Hf3Te2SeH3I3 in Cm by rVV10 => volume 22.7 Å³/atom
2H-NbSe2 in P63/mmc, +1.5% biaxial strain in the (0001) plane by rVV10 => volume 23.5 Å³/atom; vs measured: unstrained NbSe2 (P63/mmc): volume 21.44 Å³/atom (diffraction)
Be3MgSeTe3 in R3m by PBEsol => volume 23.1 Å³/atom
Pt2CuB in Imma by HSE12s => volume 12.8 Å³/atom
ScSn2TaO6 in Amm2 by PBEsol => volume 13.6 Å³/atom
In5AlN3P3 in P3m1 by HSE12s => volume 19.2 Å³/atom
beta-GaSe in P6_3/mmc, (10-10) biaxial strain, ε = +1% by rVV10 => volume 26.2 Å³/atom; vs measured: unstrained GaSe (P63/mmc): volume 24.24 Å³/atom (diffraction)
KAuSe2 in P4/mbm, (100) biaxial strain, ε = -3% by HISS => volume 27.2 Å³/atom; vs measured: unstrained KAuSe2 (P4/mbm): volume 27.16 Å³/atom (diffraction)
low-pressure Mg3BN3, (11-20) biaxial strain, ε = -0.5% by vdW-DF2 => volume 12.8 Å³/atom; vs measured: unstrained Mg3BN3 (P63/mmc): volume 12.46 Å³/atom (diffraction)
Sr2HFCl2 in P-4m2 by SevenNet-l3i5+D3(BJ) (machine-learned potential) => volume 19.7 Å³/atom
CsKBiF6 in P3m1 by HSE06 => volume 19.7 Å³/atom
NaInS2 in P-3m1 by PET-OMAD-S (machine-learned potential) => volume 21.0 Å³/atom; vs measured: NaInS2 (R-3m): volume 20.76 Å³/atom (diffraction)
TaNi2Si2 in I4/mmm, at 10 GPa by SevenNet-0 (machine-learned potential) => volume 12.5 Å³/atom
double perovskite NaLa2TaO6, (010) biaxial strain, ε = -2.4% by rev-vdW-DF2 => volume 13.5 Å³/atom
Zr4V2C3 in P31m by SCAN => volume 14.9 Å³/atom
Be2Zn5S5Te2 in R3m by r2SCAN => volume 20.6 Å³/atom